First-principles data

Q: What does ωB97X-D3(BJ) give for gaseous GaHBr⁻ (singlet, anion of: bromohydridogallium)?
A: The Hirshfeld charge on Ga is -0.22 e, the Hirshfeld charge on H is -0.26 e and the Hirshfeld charge on Br is -0.52 e.

Task: estimate the r²SCAN with half a core hole result for an O atom (neighbours Ga at 1.83 Å (which has 4 O), In at 2.15 Å (6 O), In at 2.17 Å (6 O)) in a-In-Ga-O (cation ratio In:Ga = 1:1) (quenched sample no. 3, free of defects, convolved with a 1 eV broadening function, energies calibrated on the observed peak of ZnO) (remark: such values missed their lab check; a learned potential made the glass).
Answer: onset energy of the oxygen K-edge NEXAFS spectrum at the 0.25 Mb level 531.85 eV, centre of gravity of the oxygen K-edge X-ray absorption spectrum over 528–548 eV 538.32 eV, position of the 1st of 2 absorption peaks at the O K edge 535.1 eV and E_peak (O K-edge XAS, 2nd of 2 peaks) 540.1 eV

Task: estimate the r²SCAN + transition-state theory result for interstitial hydrogen in amorphous indium zinc oxide (In:Zn = 5:1) (174-atom cell, configuration 2) (remark: a learned potential made the glass; the activation energy is too high, to judge by measurements).
Answer: defect diffusivity at 100 °C in charge state +1, as log10(D in cm²/s) -14.5, defect diffusivity at 200 °C in charge state +1, as log10(D in cm²/s) -11.8, defect diffusivity at 300 °C in charge state +1, as log10(D in cm²/s) -10.1 and defect diffusivity at 400 °C in charge state +1, as log10(D in cm²/s) -8.9

Q: What does LAK on r²SCAN geometries give for a Zn atom (bonded to 4 O; to 3 O without the defect; 2.28 Å from the defect) at interstitial H (charge -1; as a hydroxyl; nearest metals Zn at 2.3 Å, Zn at 2.5 Å, Ga at 2.6 Å, Zn at 2.6 Å and Ga at 2.7 Å) in amorphous InGaZnO4 (remark: such values missed their lab check; a learned potential made the glass; metals trap two of the electrons, and in HSE06 such forms are almost never as stable as charge +1)?
A: The ⁶⁷Zn quadrupolar coupling constant C_Q is 9.8 MHz.

Q: What does r²SCAN give for aluminum at the coincidence-lattice interface of ruthenium (0001) with the nitrogen-terminated (111) face of TiN (minimum-energy site, areal solute density 1/1.01 nm⁻², commensurate 16:13 surface cells, θ = 13.9°, ε(TiN) = 0.3%, 0.3%) (remark: an idealized interface, with no sites tried inside the TiN)?
A: The shortest Al-N distance from the solute is 2.06 Å, the shortest Al-Ru distance from the solute is 2.71 Å, the atoms-in-molecules (AIM) charge of the Al solute atom is 2.15 e and the atomic volume of the Al solute (Voronoi) is 12.5 Å3.

Q: What does r²SCAN+rVV10 give for the reaction AsH3(g) → AsH2* + H* (dissociative adsorption) at the two atoms of one dimer (bare Si and bare Si) on clean Si(001)-(2×1) with a single substitutional P in the top layer, at the nearest equivalent site not directly bonded to the reaction site (surface supercell of 2.36 nm²)?
A: The As-Si bond length of the newly formed bond in the product is 2.38 Å and the H-Si bond length of the newly formed bond in the product is 1.49 Å.

Q: What does PBEsol + Landauer transport give for C_i at the asymmetric 86° GB (8 -9 1 5)/(4 -3 -1 -15), hcp Ru (site ranked 1 of 84 by stability with a machine-learned interatomic potential (1 = most stable), 0.97 solute atoms/nm²) (remark: the same calculation in r2SCAN missed its lab check on pure metals' clean boundaries)?
A: The excess specific resistance relative to the clean boundary is 0.009 fΩ m², the ASR (area-specific resistance) is 0.825 fΩ m², the average reflection probability R for electrons incident from the (8 -9 1 5) grain is 54.4 %, the average reflection probability R for electrons incident from the (4 -3 -1 -15) grain is 60.3 % and the Landauer G/A is 0.6957 ×10¹⁵ S/m².

Q: What does transition-state theory on HSE06-D3(BJ)//r²SCAN+rVV10 give for the etch step (*NH)(*O)2SiF + HF(g) + NH3(g) → (*NH)(*O)SiF2 + *OH + NH3(g) (HF breaking the Si-O back bond, with NH3 as the proton's relay; NH in place of one of the site's O neighbours) on hydroxylated (101) face of α-cristobalite (SiO2) bearing 4.9 Q³ silanols per nm² (in-plane cell area of 1.63 nm²) (remark: r2SCAN+rVV10 missed its lab check on barriers; a barrierless path may exist; a lower adsorbed state, with the proton already passed, may exist; the products lie above the transition state; the saddle may be that of another motion)?
A: The log10(k/s⁻¹) for barrier crossing from the adsorbed state at 25 °C is -8.0, the log10(k/s⁻¹) for barrier crossing from the adsorbed state at 250 °C is 0.8 and the log10(k/s⁻¹) for barrier crossing from the adsorbed state at 600 °C is 5.5.

Q: What does CCSD(T)//ωB97X-D3(BJ) give for the dissociative attachment process e + HfOCl2 → Cl + HfOCl⁻ in the gas phase (remark: not checked against measurements)?
A: The thermodynamic energy threshold E_thr at 0 K is 2.82 eV.

Q: What does TASK on r²SCAN geometries give for Si3Ge (P-4m2) with Al on 0.694% of the Si sites (2.5×10²⁰ cm⁻³) (ordered alloy, periodic array of neutral dopants, site beside 2 Si and 2 Ge, at the undoped r2SCAN lattice, site symmetry mm2, no spin-orbit coupling) (remark: the same calculation in HSE06 missed its lab check; another form is close in energy, and other methods may prefer it)?
A: The plasma effective mass of holes (undoped host, rigid bands, same carrier density) is 0.286 m0 and the unscreened intraband plasma energy ħω_p of the dopant-free host with the Fermi level rigidly shifted to the same hole density is 1.10 eV.

Q: What does r²SCAN give for a free-standing 0.64 nm thick (001) film of TiSi2 (Fddd) (with a the shortest axis and c the longest, 3 atomic layers, with 5.1 H atoms/nm² adsorbed in an ordered layer on the top face, 300 K, current along [100]) (remark: not checked against measurements)?
A: The width-normalized ballistic conductance is 3.23 G₀/nm, the Sharvin conductance per unit area is 0.392 ×10¹⁵ S/m², the conductance per unit cross section relative to bulk in the ballistic limit is 0.586, the bulk-normalized conductivity (CRTA, same τ as bulk) is 0.319 and the ballistic conductance normalised by that of the bare film for the same transport direction is 0.637.

Q: What does one-shot HSE06 on r²SCAN+rVV10 orbitals and geometries give for an unsupported (111) nanosheet comprising 3 cationic layers of orthorhombic Pca21-HfO2 (polar axis: c, adsorbed H2O: 4 per face, cell area: 45 Å²) (remark: not checked against measurements)?
A: The parent bulk phase energy with the monoclinic (P21/c) bulk set to zero is 71.9 meV per cation.

Q: What does rev-vdW-DF2 give for the reaction Ta((CH3)3CN)(N(CH3)2)2* → Ta((CH3)3CN)(N(CH3)2)* + N(CH3)2* on Si-terminated TaSi2(10-12) (remark: this method missed its lab check; the barrier may be too low, as DFT didn't follow the whole path)?
A: The activation energy (Ea) relative to the adsorbed reactant state is 0.05 eV.

Task: estimate the PBEsol + Landauer transport result for Co at the Σ5 (310)[001] symmetric tilt grain boundary in fcc Rh (substituting for Rh, 4.38 solute atoms per nm²) (remark: the same calculation in r2SCAN missed its lab check on pure metals' clean boundaries; the solute changed the boundary's structure; the functionals differ widely on the added resistance; what a magnetic solute adds depends strongly on the functional; may not be converged).
Answer: specific resistance for spin-up electrons 1.04 fΩ m² and spin-down specific resistance 0.995 fΩ m²

Q: What does r²SCAN on HSE06 geometries give for Fe on Hf's site in HfZrO4 (Pc) (polar orthorhombic phase, Hf and Zr in alternate (001) planes, charge -1, spin 5/2, about C1 symmetry, nucleus: O with 1 Fe at 2.01 Å and 2 Zr at 2.02 to 2.15 Å, 2.01 Å from the atom with the most spin) (remark: in a test radical the isotropic part was over 25% off the all-electron value)?
A: The isotropic ¹⁷O HFCC is -13.9 MHz and the anisotropic part b of the ¹⁷O hyperfine interaction (A∥ = a_iso + 2b) is -3.32 MHz.

Q: What does rev-vdW-DF2 give for atomic H adsorbed on Al-terminated θ-CuAl2(001) precovered with 4.1 C2H5 per nm² (1.46 nm² cell) (remark: this method missed its lab check on clean surfaces; the surface itself rearranges)?
A: The E_form (ref. H2(g)) is -0.16 eV and the ΔΔE_ads vs. clean surface (positive = weaker binding) is -0.07 eV.

Q: What does HSE give for a B–O defect pair (B_{Si}–O_{N}) in beta-silicon nitride (charge -1, spin 1/2, on the N site with 3 Si at a mean 1.74 Å, about C1 symmetry, nucleus: B with 3 N at 1.52 to 1.55 Å and 1 Si at 2.27 Å, part of the defect and with the most spin) (remark: this charge is never the stable one)?
A: The ¹¹B quadrupolar coupling constant CQ is 0.24 MHz, the EFG asymmetry parameter η is 0.49, the net spin within the atom's Voronoi cell is 0.495 electrons, the local s-channel spin population (PAW-sphere projection) is 0.027 electrons and the Np↑ − Np↓ in the atom's PAW sphere is 0.269 electrons.

Q: What does HSE06 on r²SCAN+rVV10 geometries give for an isolated slab of 6 cation layers cleaved from bulk brookite TiO2 parallel to (100) (top and bottom surfaces each with 4 H2O added per 28 Å², Miller indices of the 9.2 × 5.4 × 5.1 Å cell) (remark: not checked against measurements; some molecules are loosely bound and turn easily; sensitive to the arrangement of H; the k-mesh can miss a band edge)?
A: The mean IE of the two faces is 7.46 eV, the depth of the conduction band minimum below the vacuum level, averaged over both faces is 3.59 eV and the calculated band gap (counting any surface states) is 3.87 eV.

Task: estimate the r²SCAN+rVV10//rev-vdW-DF2 result for the dissociation of CH3NH2* into CH3NH* and H* on Si-terminated hexagonal MoSi2(10-11) (remark: not checked against measurements).
Answer: reaction energy with each species adsorbed separately -0.64 eV

Q: What does r²SCAN + harmonic transition-state theory give for an N(Si)2 dangling-bond defect near the Si(001)/Si4O5N2 interface (3.7 Å into the amorphous Si4O5N2 from interface 2, total charge 0, reaction: N-H + H′2 → N-H′ + HH′) (remark: one path at one site in one model; only H's modes are counted; no tunnelling; not checked against measurements)?
A: The KIE (kH/kD) of the forward reaction at 125 °C is 3.3, the KIE (kH/kD) of the forward reaction at 400 °C is 2.6, the deuterium kinetic isotope effect (kH/kD) for the backward reaction at 125 °C is 3.7 and the deuterium kinetic isotope effect (kH/kD) for the backward reaction at 400 °C is 2.8.

Q: What does r²SCAN give for Y4PtGa12 (Im-3m)?
A: The a-axis lattice constant is 8.575 Å.
In the lab, it shows a = 8.53 Å (X-ray diffraction).

Task: estimate the GGA-PBEsol result for perovskite-phase SrTiO3 with 1 magnesium and 1 tungsten co-substituted for titanium in every 4 formula units (stress-free P-1 structure, most stable ordering found, pseudocubic frame with a ≤ b ≤ c) (remark: the same calculation in PBEsol on the r2SCAN+rVV10 structure missed its lab check).
Answer: aa component of the electronic dielectric tensor 5.36, high-frequency relative permittivity ε∞ in the b direction 5.36 and high-frequency dielectric constant along c 5.30

Task: estimate the r²SCAN+rVV10 on rev-vdW-DF2 geometries result for an ordered monolayer of the phosphonic acid C11H25O3P (R-PO(OH)2 → RPO3H* + ½ H2, R = undecyl) on adsorbate-free Cu(100) surface (2-molecule cell, 5.26 molecules/nm²) (remark: not checked against measurements).
Answer: bare-substrate work function 4.66 eV

Task: estimate the r²SCAN+rVV10//rev-vdW-DF2 result for the decomposition of an adsorbed C6 chain to adsorbed CCCC and adsorbed C2 on NiSi(111) with mixed Ni/Si termination (chain-C6: a chain of bare carbon atoms) (remark: the same calculation in rev-vdW-DF2 missed its lab check; the surface itself rearranges; the saddle has no imaginary mode on a rigid slab; the barrier may be too low, as DFT didn't follow the whole path).
Answer: activation energy (Ea) relative to the adsorbed reactant state 1.41 eV